Simulation summary

crystal	space group	system	theory	remark	result	lab value
Al2Li2Se3Te	Pm	-	r2SCAN+D3(BJ)	doubtful: it includes the strain energy of another functional's geometry	energy of formation -0.94 eV per atom	-
NiFe3Si4	R3	-	DFT (LDA)	-	net moment 0.21 μB per atom	-
C7H9N	C2/c	at 1.5 GPa	HSE06+D3	-	volume 8.0 Å³ per atom	C7H9N (C2/c) at ambient pressure: volume = 9.41 Å³/atom (150 K, diffraction)
In5GaNAs5	Cm	-	PET-OMat-S (machine-learned potential)	-	elastic Debye temperature 246.4 K	-
Ga3AlSe3S	P3m1	at 3 GPa	r2SCAN+D3(BJ)	-	theoretical smallest direct gap 1.817 eV	-
C2H2BClF3N	P-1	at 1.5 GPa	mTASK	doubtful	hole mass (harmonic mean over directions) 5.849 m_e	-
IrRhGa4	P4/mmm	-	PET-OMAD-S (machine-learned potential)	-	bulk modulus 125 GPa	-
Co5TiAs	P4/mmm	-	DFT (r2SCAN)	doubtful	density 8.164 g/cm³; mean distance to the nearest neighbour 2.379 Å; lattice constant a 3.694 Å; lattice constant c 6.222 Å; mean distance from the Co site to its first shell of neighbours 2.519 Å	-